Simulation summary

Crystal	Symmetry	System	experimental value	Method	Remark	Result
orthorhombic Al3In3P2Bi3Sb	Pmm2, no. 25	-	-	LDA	doubtful: it includes the strain energy of another functional's geometry	E_f -0.1 eV atom⁻¹
hexagonal Hf6PdGa2	P-62m, no. 189	-	-	AM05	-	E_f -0.4 eV atom⁻¹
orthorhombic Sc7Fe2Te2	Imm2, no. 44	-	-	optPBE-vdW	-	magnetic moment per atom 0.1 μ_B/atom
Ag4SF2	I4/mmm	-	-	SevenNet-l3i5+D3(BJ) (machine-learned potential)	without LO-TO splitting	ω_max(Γ) 359 cm⁻¹
Ni4SnSb	P4mm	-	-	OFR2	-	E_f -0.2 eV atom⁻¹
zinc-blende ZnS	F-43m, no. 216	-	-	CAM-B3LYP	doubtful: it includes the strain energy of another functional's geometry	relative total energy (P63mc phase taken as zero) 3.52 meV/atom
VZnCd2Al3	C2/m	-	-	PBEsol	-	⟨d⟩ from the Al site to its 10 NNs 2.780 Å
tetragonal ScPdLiAl	I-4m2, no. 119	-	-	BEEF-vdW	-	cell volume per atom 16 A^3/atom
BaMgAg2Al	F222	F222 order	-	N12	-	DOS near EF (about ±0.4 eV) 0.574 states/eV per atom
cubic K2ZrPoO6	Fm-3m, no. 225	-	-	PET-MAD-S 1.6 (machine-learned potential)	-	lowest ω_opt(Γ) (< 0 if imaginary) 95.86 cm⁻¹
orthorhombic Si2CN4	Aea2, no. 41	-	-	r2SCAN+D4	-	calculated minimum vertical band gap 4.991 eV
Ta4W3Ru	C2/m	-	-	BLYP	doubtful: it includes the strain energy of another functional's geometry	total-energy difference E − E(ordered Pmmm) 0.722 meV/atom
triclinic Ba2LaRuO6	P-1, no. 2	-	-	HSE06	-	calculated band gap 2.2 eV
rhombohedral Mg4SnSe5	R-3m, no. 166	+1.12% shear strain between [0001] and [11-20]	-	r2SCAN	-	directionally averaged hole effective mass (harmonic mean) 0.663 m₀; total energy per atom referenced to zero strain 0.368 meV/atom; τ 0.480 GPa
Rh7Ag	Fm-3m	+1.2% biaxial strain in the (001) plane	-	r2SCAN	-	DOS near EF (about ±0.2 eV) 1.480 states/eV per atom; total energy per atom referenced to zero strain 4.256 meV/atom; avg. in-plane stress (+ = tension) 3.877 GPa
cubic ordered HfRu2Sn0.25Ge0.75	Pm-3m, no. 221	-	-	PBEsol	-	cell volume per atom 15 A^3/atom
zinc-blende GaSb	F-43m, no. 216	-0.8% biaxial strain in the (001) plane	-	r2SCAN	-	total energy per atom referenced to zero strain 1.156 meV/atom; avg. in-plane stress (+ = tension) -0.758 GPa
In2AlN2Sb	P-3m1	-	-	SCAN	doubtful: it includes the strain energy of another functional's geometry	E_f -0.2 eV atom⁻¹
orthorhombic ordered In0.75Al0.25Sn	Cmmm, no. 65	-	-	PBEsol	doubtful: the k-mesh, or the interpolation on it, may be too coarse	DOS near EF (about ±0.2 eV) 0.511 states/eV per atom
rock-salt GaTe	Fm-3m	at 4 GPa	-	HSE06	-	DOS near EF (about ±0.2 eV) 0.354 states/eV per atom; mean magnitude of the group velocity on the Fermi surface 12.61 10⁵ m/s
tetragonal TaO2	I4_1/a, no. 88	+4.5% shear strain between [110] and [001]	TaO2 (P42/mnm): band gap = 0.3 eV (film, spectroscopic ellipsometry)	r2SCAN	-	calculated band gap 0.7 eV
monoclinic LiBGeS4	C2, no. 5	-	-	SCAN	doubtful: it includes the strain energy of another functional's geometry	E_f -0.6 eV atom⁻¹
CO2 phase III	-	-	CO2 (alpha-CO2 (cubic), Pa-3): highest zone-centre phonon = 2344 cm⁻¹ (film, 65 K, infrared transmission spectroscopy)	rev-vdW-DF2	without LO-TO splitting	ω_max(Γ) 2349 cm⁻¹
monoclinic ordered Hg0.5Zn0.5Se	Pm, no. 6	-	-	Stillinger-Weber (force field)	-	energy relative to the Cm ordering with 58% unlike pairs 1.964 meV/atom